Computed values

Within PBEsol, CuBi (space group R-3m) is found to have a N(E) within ~0.2 eV of EF of 0.457 states/eV per atom and an average Fermi velocity of 12.03 10⁵ m/s.
Within PET-OMat-S (machine-learned potential), Sn3Ge2C9 (space group R3m) is found to have a formation enthalpy of 0.99 eV atom⁻¹.
MgSnO2 (space group Pm) (under 5 GPa) was studied in PBE+D3(BJ), where its V/N equals 14.3 A^3/atom.
Cd3HgZn2Te6 (space group P3m1) was studied in Stillinger-Weber (force field), where its wavenumber of the lowest-lying optical phonon at the Brillouin zone centre (negative if imaginary) equals 22.50 cm^-1.
B20 RuSi (under 4.5 GPa) was studied in GW (G0W0@PBE) (remark: doubtful: the step to a band edge, which was taken from another method's bands, may not hold here), where its calculated minimum direct band gap equals 0.437 eV. Measurements on RuSi (P213) at ambient pressure find a band gap of 0.31 eV (activated resistivity).
Within PET-OMAD-S (machine-learned potential), In2BSb3 (space group I-4m2) is found to have a formation enthalpy of 0.26 eV atom⁻¹.
gray antimony (Sb) ((0001) in-plane biaxial strain of -0.5%) was studied in PBE, where its strain energy equals 0.427 meV atom⁻¹ and its ⟨σ∥⟩ (tension positive) equals -0.422 GPa.
Within rVV10, BiSbSe3 (space group R3m) ((0001) in-plane biaxial strain of -0.5%) is found to have a strain energy of 0.378 meV atom⁻¹ and a ⟨σ∥⟩ (tension positive) of -0.405 GPa.
ordered ZnS0.5Te0.5 (space group P-4m2) was studied in PBE0@PBE, where its calculated band gap Eg equals 2.46 eV. Experimentally, ZnS0.5Te0.5 (alloy) has a band gap of 2.36 eV.
Ru7Ni (space group Im-3m) was studied in LDA, where its N(E) within ~0.2 eV of EF equals 2.128 states/eV per atom.
antiperovskite Mn3PdN was studied in PBEsol (remark: not the ground state; doubtful), where its K0 equals 127 GPa.
Within r2SCAN, RbDyCoO3 (space group C2/m) (remark: 4f levels left out) is found to have a calculated band gap on the k-point mesh, which may exceed the true gap (0 if below 0.1 eV) of 0.00 eV.
Within r2SCAN, Ta4GeC3 (space group P-43m) is found to have a formation enthalpy of 0.01 eV atom⁻¹.
Within LDA, TiSnSe4 (space group P3m1) is found to have a second-order elastic constant C44 of 6.42 GPa and a Poisson's ratio from the Hill-averaged bulk and shear moduli of 0.280.
ordered Hf0.25Zr0.75S2 (space group P-4m2) was studied in PBE, where its ρ equals 4.732 g/cm3, its mean distance to the closest neighbouring atom equals 2.548 angstrom, its unit-cell edge length a equals 4.406 angstrom, its cell length c equals 12.81 angstrom and its average distance from the S site to its 2 nearest neighbors equals 2.548 angstrom.
T1-phase NaNbO3 ((001) in-plane biaxial strain of -3%) was studied in PBEsol, where its unit-cell edge length a equals 7.489 angstrom, its cell length b equals 7.572 angstrom, its cell length c equals 7.929 angstrom, its ρ equals 4.842 g/cm3, its mean distance to the closest neighbouring atom equals 2.042 angstrom and its min. Nb–1NN distance equals 1.948 angstrom. As measured, unstrained NaNbO3 (perovskite type) has a density of 4.556 g/cm³ (X-ray cell volume).
Within SevenNet-l3i5 (machine-learned potential), Fe2PtNi (space group Pmmm) (remark: doubtful: it relaxed to a cell whose proportions differ from the given one's by over 8%) is found to have a formation enthalpy of -0.20 eV atom⁻¹.
Within GFN1-xTB (tight binding), In5Ga2PAs6 (space group R3m) ((0001) in-plane biaxial strain of +1.5%) is found to have a strain energy of 3.270 meV atom⁻¹ and a ⟨σ∥⟩ (tension positive) of 1.319 GPa.
Within PBE, AuScSe2 (space group P3m1) (remark: doubtful: it relaxed to a cell whose proportions differ from the given one's by over 8%) is found to have a calculated band gap Eg of 0.17 eV.
HfZrTiN3 (space group P3m1) was studied in PET-OMat-S (machine-learned potential), where its GH equals 143.4 GPa, its E_VRH equals 359.6 GPa, its second-order elastic constant C11 equals 419.1 GPa, its second-order elastic constant C12 equals 138.3 GPa, its second-order elastic constant C13 equals 167.9 GPa and its second-order elastic constant C33 equals 404.8 GPa.
HfRuSi (space group F-43m) was studied in PBEsol (remark: without LO-TO splitting), where its ω_max(Γ) equals 237 cm^-1.
Within revPBE, Hf3Co3Ge2Si (space group P-6) (at the lattice parameters of Ti3Co3Ge2Si) is found to have a calculated band gap Eg of 0.00 eV.
BaCd4La (space group F-43m) was studied in revPBE+SOC, where its N(E) within ~0.2 eV of EF equals 0.680 states/eV per atom.
Within GFN1-xTB (tight binding), Al2PAs (space group Cc) is found to have a K0 of 69 GPa.
Within PBEsol, MgZnSn2O6 (space group R3) ((0001) in-plane biaxial strain of +1.2%) is found to have an εzz (z normal to the (0001) plane) of -0.972 %.
Within SevenNet-0 (machine-learned potential), SrY2Si2 (space group P4mm) (uniaxial strain ∥ [001]: +2%, transverse dimensions constant) (remark: doubtful: it relaxed to a cell whose proportions differ from the given one's by over 8%) is found to have a strain energy of 2.110 meV atom⁻¹ and a uniaxial stress (tension positive) of 0.927 GPa.
Within HSE06@PBE, GeO (space group Pmn21) is found to have a calculated band gap Eg of 1.81 eV.
ordered Ge0.25Si0.75O2 (space group C2) was studied in r2SCAN (remark: doubtful: it includes the strain energy of another functional's geometry), where its formation enthalpy equals -2.71 eV atom⁻¹.
ZrTiMn (space group Imma) was studied in r²SCAN+rVV10, where its N(E) within ~0.2 eV of EF equals 0.901 states/eV per atom.
Within LDA, FePtPdNi (space group P2/m) (uniaxial strain ∥ [100]: +4.5%, transverse dimensions constant) is found to have a net magnetic moment μ of 1.08 μB per atom.
SrCaVO4 (space group I4mm) (-0.8% uniaxial strain parallel to [001]) was studied in PBEsol, where its net magnetic moment μ equals 0.12 μB per atom.
Within PBE, Nb3AsP2 (space group Cm) (Cm chemical order, 42% hetero-pairs) is found to have a V/N of 16.7 A^3/atom.